{"formula": "NiPdGeSi", "sg": "#26", "xc": "DFT-PBE", "density of states within about 0.2 eV of the Fermi energy [states/eV per atom]": 0.247}
{"formula": "InGaS3", "sg": "R-3", "xc": "DFT-PBE", "remark": "doubtful: the gap is so narrow that the bands may be inverted", "conduction-band effective mass [m₀]": 0.06}
{"formula": "WCuO₄", "sg": "#2", "xc": "DFT-PBE", "a-axis length [Å]": 4.853, "lattice constant b [Å]": 4.940, "lattice constant c [Å]": 6.058, "ρ_calc [g/cm³]": 7.260, "mean nearest-neighbour distance [Å]": 1.869, "minimum first-shell coordination distance d_min of O [Å]": 1.794, "measured": "a = 4.709, b = 5.845, c = 4.884 Å (triclinic cuproscheelite, powder x-ray diffraction, on the paper's own axes), density 7.5 g/cm³ (298 K)"}
{"formula": "ordered Ta₀.₅Nb₀.₅Co₂", "sg": "#166", "case": "ε_biax = +1.5% in the (0001) plane", "xc": "MACE-MPA-0 (machine-learned potential)", "energy difference ΔE with respect to the unstrained lattice [meV atom⁻¹]": 5.813, "average in-plane normal stress (+ tensile, − compressive) [GPa]": 4.793}
{"formula": "Cd₂EuSb₂", "sg": "#164", "case": "external pressure of 6 GPa", "xc": "DFT (r2SCAN)", "max. atomic spin moment m_s [μB]": 6.863}
{"formula": "thortveitite-type V₂Zn₂O₇", "xc": "AM05", "calculated electronic band gap [eV]": 2.24}
{"formula": "BiNaTe₂", "sg": "#123", "xc": "DFT (LDA)", "remark": "doubtful", "average band velocity magnitude at E_F [10⁵ m/s]": 3.359}
{"formula": "Li4Cr2O5", "sg": "Fddd", "xc": "PBE+U", "formation energy per atom [eV per atom]": -2.20}
{"formula": "NiTiGe", "sg": "#216", "case": "at the lattice parameters of TiNiSn", "xc": "SevenNet-0+D3(BJ) (machine-learned potential)", "G_Hill [GPa]": 33.13, "Hill-averaged Young's modulus [GPa]": 86.95, "elastic constant C11 [GPa]": 114.6, "elastic constant C12 [GPa]": 58.44, "elastic constant C44 [GPa]": 36.99, "Hill-averaged Poisson ratio": 0.312}
{"formula": "NbTaNa₂O₆", "sg": "#25", "xc": "DFT (r2SCAN)", "remark": "doubtful: it includes the strain energy of another functional's geometry", "formation energy per atom [eV per atom]": -2.84}
{"formula": "wurtzite GaSb", "case": "ε_biax = +0.5% in the (0001) plane", "xc": "DFT-PBEsol", "strain perpendicular to the (0001) plane [%]": -0.165}
{"formula": "Sb₂MnFeO₆", "sg": "#146", "case": "ε_[0001] = +2%, uniaxial", "xc": "DFT-PBEsol", "a-axis length [Å]": 5.518, "lattice constant c [Å]": 13.92, "ρ_calc [g/cm³]": 6.112, "mean nearest-neighbour distance [Å]": 1.952, "minimum first-shell coordination distance d_min of Mn [Å]": 1.905, "longest Mn bond length in the first coordination shell [Å]": 2.025}
{"formula": "Sr₂H₃I", "sg": "#164", "case": "+2% strain along the [11̄00] axis, no transverse cell relaxation", "xc": "DFT (LDA)", "hole effective mass (harmonic mean over directions) [m₀]": 0.270, "energy difference ΔE with respect to the unstrained lattice [meV atom⁻¹]": 1.471, "axial stress under uniaxial loading (tensile positive) [GPa]": 1.528}
{"formula": "ordered Sc₀.₅Ga₀.₅N", "sg": "#164", "xc": "DFT-PBEsol", "formation energy per atom [eV per atom]": -1.12}
{"formula": "graphite (C)", "sg": "P63/mmc", "case": "+1% biaxial strain in the (0001) plane", "xc": "r2SCAN+rVV10", "a-axis length [Å]": 2.480, "lattice constant c [Å]": 6.680, "ρ_calc [g/cm³]": 2.242, "mean nearest-neighbour distance [Å]": 1.432, "minimum first-shell coordination distance d_min of C [Å]": 1.432, "longest C bond length in the first coordination shell [Å]": 1.432, "measured": "unstrained C (graphite, P63/mmc): a = 2.46, c = 6.74 Å, density 2300 kg/m³ (293 K)"}
{"formula": "Sn₂GeSiO₈", "sg": "#82", "xc": "SevenNet-l3i5+D3(BJ) (machine-learned potential)", "elastic constant C44 [GPa]": 32.03}